Simulation summary

Task: estimate the PET-OMat-S (machine-learned potential) result for Zn2STe (space group P3m1, no. 156) (biaxially strained by +3% in the (0001) plane).
Answer: volume 25.9 Å³ per atom

Task: estimate the PET-OMat-S (machine-learned potential) result for VNbC2 (space group P-6m2).
Answer: volume 12.2 Å³ per atom

Q: What does PBEsol give for hexagonal close-packed osmium (biaxially strained by +1.6% in the (0001) plane)?
A: The volume is 14.2 Å³ per atom.
In experiments on unstrained Os (P63/mmc), the volume is 13.98 Å³/atom (diffraction).

Task: estimate the PBE result for Mo (space group Im-3m).
Answer: volume 15.8 Å³ per atom
Experimentally, it has a volume of 15.58 Å³/atom (diffraction).